{"compound": "tetragonal CaNiSiGe2", "space_group": "I4mm", "system": "with the lattice vectors of CaPtSiGe2", "method": "DFT-PBEsol", "density of states within about 0.2 eV of the Fermi energy [states/eV per atom]": 0.378, "intraband plasma frequency ωp (isotropic average) [eV]": 4.938, "bare in-plane plasma frequency ωp,ab [eV]": 5.237, "c-axis Drude plasma frequency [eV]": 4.275, "⟨ρλ⟩ (orientational average) [10⁻¹⁶ Ω m²]": 14.84, "basal-plane ρλ [10⁻¹⁶ Ω m²]": 13.58}
{"compound": "tetragonal W2Al", "space_group": "I4/mcm", "method": "TM", "density of states within about 0.2 eV of the Fermi energy [states/eV per atom]": 0.591}
{"compound": "monoclinic VTiGe4", "space_group": "C2/m", "method": "DFT-PBEsol", "volume [A^3/atom]": 15.0}
{"compound": "rhombohedral FrYSe2", "space_group": "R-3m", "system": "uniaxially strained by +1.6% along [11-20], zero transverse strain", "method": "DFT-PBEsol", "lowest zone-center optical phonon frequency (negative if imaginary) [1/cm]": 46.83}
{"compound": "RuPdNi2Ge2", "space_group": "P4mm", "method": "MACE-MPA-0 (machine-learned potential)", "formation energy [eV atom⁻¹]": -0.31}
{"compound": "CaAl2C2", "space_group": "P-3m1", "method": "AK13", "calculated minimum vertical band gap [eV]": 2.486}
{"compound": "tetragonal ordered AgCl0.75Br0.25", "space_group": "I-42m", "method": "r2SCAN+D3(BJ)", "calculated bandgap energy [eV]": 1.59}
{"compound": "CaMg3O2S2", "space_group": "C2", "method": "DFT-r2SCAN", "remark": "without LO-TO splitting", "ω_max(Γ) [1/cm]": 551}
{"compound": "rhombohedral ordered Cd0.2Zn0.8Se0.4Te0.6", "space_group": "R3m", "system": "uniaxial strain ∥ [1-100]: +2%", "method": "DFT-r2SCAN", "remark": "without LO-TO splitting", "ω_max(Γ) [1/cm]": 223}
{"compound": "Sr2CoO2Cl2", "space_group": "I4/mmm", "method": "optB86b-vdW", "magnetization M [μ_B/atom]": 0.32}
{"compound": "orthorhombic Pd5PtAg2", "space_group": "Immm", "method": "r2SCAN+D3(BJ)-ATM", "density of states within about 0.4 eV of the Fermi energy [states/eV per atom]": 0.958, "energy relative to the composition-weighted average of Pd3Ag and Pt3Ag in their Cmmm forms [meV per atom]": -18.11}
{"compound": "trigonal Ta2TiV2N5", "space_group": "P3m1", "method": "DFT-PBEsol", "bulk modulus B0 [GPa]": 335}
{"compound": "trigonal In2GaAs2Sb", "space_group": "P-3m1", "system": "[0001]–[1-100] shear strain: +3.38%", "method": "DFT-PBEsol", "calculated bandgap energy [eV]": 0.00}
{"compound": "L12 Fe3Pt", "space_group": "Pm-3m", "system": "(111) biaxial strain, ε∥ = +3%, ε⊥ = 0", "method": "SCAN", "magnetization M [μ_B/atom]": 2.38, "experimental value": "unstrained Fe0.75Pt0.25 (Pm-3m): saturation moment per atom 2.15 μB"}
{"compound": "orthorhombic ordered RbCuS0.5Se0.5", "space_group": "Amm2", "method": "r2SCAN+D3(BJ)-ATM", "volume [A^3/atom]": 30.7}
{"compound": "tetragonal Zr2TaAuN", "space_group": "P4/mmm", "method": "AM05", "volume [A^3/atom]": 16.4}
{"compound": "rock-salt MgSe", "space_group": "Fm-3m", "system": "uniaxial strain ∥ [001]: +2.4%", "method": "DD-r2SCANH", "calculated bandgap energy [eV]": 3.09, "experimental value": "unstrained MgSe (zinc blende, F-43m): band gap 4.05 eV (300 K)"}
{"compound": "NiAs-type TiS", "method": "vdW-DF2", "remark": "without LO-TO splitting", "ω_max(Γ) [1/cm]": 304}
{"compound": "cubic InSnSb", "space_group": "F-43m", "method": "DFT-r2SCAN", "volume [A^3/atom]": 32.3}
{"compound": "monoclinic CoNi3Al2", "space_group": "P2/m", "method": "DFT-HSE06", "remark": "doubtful", "formation energy [eV atom⁻¹]": -0.53}
{"compound": "orthorhombic Sc2O3", "space_group": "Pbcn", "method": "DFT-PBEsol", "volume [A^3/atom]": 11.1, "experimental value": "Sc2O3 (Ia-3): volume 11.92 Å³/atom (diffraction)"}
{"compound": "rhombohedral In3Al2N3P2", "space_group": "R3m", "system": "with the lattice vectors of Ga3Al2N3P2", "method": "PET-OMat-S (machine-learned potential)", "remark": "without LO-TO splitting", "ω_max(Γ) [1/cm]": 819}
{"compound": "monoclinic ZrTa3SiGe3Te4", "space_group": "Cm", "method": "DFT-PBEsol", "density of states within about 0.4 eV of the Fermi energy [states/eV per atom]": 0.414}
{"compound": "tetragonal Li7O2Cl3", "space_group": "I4/mmm", "method": "DD-RSH-CAM", "calculated minimum vertical band gap [eV]": 9.013}
{"compound": "rhombohedral Ti2PdN", "space_group": "R3m", "method": "DFT-PBEsol", "⟨ρλ⟩ (orientational average) [10⁻¹⁶ Ω m²]": 12.36, "basal-plane ρλ [10⁻¹⁶ Ω m²]": 9.637, "ρλ figure of merit for c-axis transport [10⁻¹⁶ Ω m²]": 28.43, "VRH Poisson's ratio": 0.339, "polycrystalline longitudinal elastic wave velocity vl [km s⁻¹]": 6.434, "transverse wave speed cT in a polycrystalline solid [km s⁻¹]": 3.177}
{"compound": "orthorhombic SnSe", "space_group": "Fmm2", "system": "1 GPa", "method": "rev-vdW-DF2", "calculated bandgap energy [eV]": 0.00, "experimental value": "SnSe (Pnma) at ambient pressure: band gap 0.85 eV (300 K, infrared absorption edge)"}
{"compound": "tetragonal ordered Hf0.5Zr0.5VGe", "space_group": "I4mm", "method": "MS0", "remark": "doubtful: it includes the strain energy of another functional's geometry", "formation energy [eV atom⁻¹]": -0.73}
{"compound": "trigonal ordered TiS0.4Se1.2Te0.4", "space_group": "P3m1", "method": "DFT-HSE06", "calculated bandgap energy [eV]": 0.00}
{"compound": "trigonal ordered Hf0.2Zr0.8Se2", "space_group": "P-3m1", "method": "DFT-HSE06", "calculated minimum vertical band gap [eV]": 1.814}
{"compound": "CaRhN", "space_group": "P42/mmc", "method": "PET-OMAD-S (machine-learned potential)", "lowest zone-center optical phonon frequency (negative if imaginary) [1/cm]": 44.44}
{"compound": "trigonal ZrSSe", "space_group": "P3m1", "method": "HSE06+D3(BJ)", "calculated bandgap energy [eV]": 1.02, "experimental value": "ZrSSe (P-3m1): band gap 1.46 eV (single crystal, n-type, approximate)"}
{"compound": "rhombohedral GeC", "space_group": "R-3m", "system": "(0001) biaxial strain, ε = -0.5%", "method": "PET-OMat-S (machine-learned potential)", "volume [A^3/atom]": 12.4}